Calculated properties

Calculations on the (113) surface of Zr₅C₄ (space group P-1) with r²SCAN yield a work function of 3.32 eV. Calculations on the (100) surface of B20 NiSi (spin-paired calculation) with r²SCAN yield a work function of 4.74 eV. In the lab, NiSi (Pnma) shows a work function of 4.7 eV. Calculations on the (120) surface of Pd₇Au₄Hg (space group P-1) with RPBE yield a work function of 4.98 eV. Calculations on the (201) surface of FeRu (space group Pm-3m) with r²SCAN yield a work function of 4.28 eV. With r²SCAN, we obtain for the (113) surface of Fe₇Co₄Ga (space group P4/mmm) a work function of 4.84 eV. Calculations on the (101) surface of Mo4O11 (space group P21/c) with r²SCAN yield a work function of 5.92 eV. With r²SCAN, we obtain for the (113) surface of Nb₃Mo₂Ru (space group P4/mmm) a work function of 3.83 eV. Calculations on the (171) surface of Hf₂CuSi₄ (space group Cmcm) with GGA-PBEsol yield a work function of 4.46 eV. With r2SCAN+rVV10, we obtain for the (101) surface of CaPtCu (space group Pnma) a work function of 3.06 eV. With r²SCAN, we obtain for the (0001) surface of hexagonal Sc₃In (space group P6₃/mmc) a work function of 3.80 eV. With r2SCAN+rVV10, we obtain for the (30-31) surface of SrAl₅ (space group P6/mmm) a work function of 3.56 eV. With r²SCAN, we obtain for the (121) surface of Gd₃Pt₄Zn₄ (space group Immm) a work function of 3.86 eV. With r²SCAN, we obtain for the (101) surface of Lu₅Te₇ (space group C2/m) a work function of 3.99 eV. With r²SCAN, we obtain for the (001) surface of Hf₅Hg₃ (space group I4/mcm) a work function of 3.85 eV. With r2SCAN+rVV10, we obtain for the (010) surface of ZrRuH₃ (space group Cmcm) a work function of 3.63 eV. With r²SCAN, we obtain for the (101) surface of LaNiSi₂ (space group Cmcm) (spin-paired calculation) a work function of 3.84 eV. Calculations on the (110) surface of CaScPd₂ (space group P4/mmm) with r²SCAN yield a work function of 3.17 eV. With r2SCAN+rVV10, we obtain for the (111) surface of SnSe2 (space group I4/mcm) a work function of 5.11 eV. In experiments on SnSe2 (1T (CdI2-type), P-3m1), the work function is 5.35 eV (film, (001) face, UPS). Calculations on the (001) surface of Li₂CuCo₂O₆ (space group C2/m) with r²SCAN yield a work function of 3.44 eV. Calculations on the (0001) surface of Mg2PtGe (space group P63/mmc) with r²SCAN yield a work function of 2.25 eV. With r²SCAN, we obtain for the (112) surface of Ni₂PdP (space group Cmcm) (spin-paired calculation) a work function of 4.93 eV. Calculations on the (110) surface of PtPb₂ (space group I4/mcm) with r2SCAN+rVV10 yield a work function of 3.95 eV. Calculations on the (211) surface of Nb₃Ir (space group Pm-3n) with r²SCAN yield a work function of 4.00 eV. Calculations on the (301) surface of Nb₈Re (space group I4/mmm) with r²SCAN yield a work function of 4.52 eV. Calculations on the (110) surface of Sr₃LaMn₂O₈ (space group Amm2) with r²SCAN yield a work function of 2.86 eV. Calculations on the (30-31) surface of GdAl₃ (space group P6₃/mmc) with r²SCAN yield a work function of 3.75 eV. Calculations on the (112) surface of Tb2Co2Al (space group Immm) with r²SCAN yield a work function of 3.57 eV. Calculations on the (10-10) surface of hexagonal MnSb with r²SCAN yield a work function of 4.64 eV. With r²SCAN, we obtain for the (40-1) surface of Ta5Nb5Mo2 (space group C2/m) a work function of 4.33 eV. Calculations on the (221) surface of V2MoRe (space group Fm-3m) with r²SCAN yield a work function of 4.11 eV. Calculations on the (010) surface of PdSnSe₂ (space group Pmn2₁) with RPBE yield a work function of 4.93 eV. Calculations on the (130) surface of Rh₃Te₂ (space group Cmcm) with r2SCAN+rVV10 yield a work function of 4.59 eV.